Simulation summary

[rSCAN] O6 Pb2 Ru1 Sn1 in P4/mmm: calculated energy gap = 0.00 eV
[mBJ] C1 F1 Na1 O3 Zn1 in P-6m2, at 6 GPa: calculated energy gap = 6.30 eV
[HSE06@PBE] Al1 Ga1 N3 Y1 in P2_1, +1.6% uniaxial strain along [010]: calculated energy gap = 3.89 eV
[r2SCAN] Ge1 Hf1 O4 in Cmmm, on the lattice of TiGeO4: calculated energy gap = 2.67 eV
[B3PW91] ordered Si0.5Ge0.5 in P3m1, +3.6% biaxial strain in the (0001) plane: calculated energy gap = 0.92 eV [expt.: Si0.5Ge0.5 (alloy, amorphous): optical gap 1.43 eV (film, hydrogenated a-Si,Ge:H, about 50 at.% Ge, magnetron sputtered, Tauc plot)]
[PBEsol] Br3 Cs1 Hf1 in P6_3/mmc: calculated energy gap = 0.00 eV
[LDA+U] LaIn3 in Pm-3m: calculated energy gap = 0.00 eV [expt.: band gap 0 eV (AuCu3 type, a metal, no gap)]
[HSE06@PBE] ordered Ga2Sn0.5Si0.5O5 in Amm2, on the lattice of Al4SnSiO10: calculated energy gap = 4.77 eV
[r²SCANh] Lu2 O3 in P-3m1, on the lattice of La2O3: calculated energy gap = 4.10 eV [expt.: unstrained Lu2 O3 (Ia-3): band gap 5.5 eV]
[HSE06] CdSiO3 in Pmn21, at 2 GPa: calculated energy gap = 3.38 eV [expt.: CdSiO3 (P21/c) at ambient pressure: band gap 5.1 eV (powder, 10 K, synchrotron UV-VUV luminescence excitation edge)]
[rev-vdW-DF2] ordered Hf0.25Zr0.5Ti0.25N in C2/m, +2% uniaxial strain along [001]: calculated energy gap = 0.00 eV
[PBE0@PBE] ordered Si0.5Sn0.5 in P6_3mc, at 2 GPa: calculated energy gap = 1.33 eV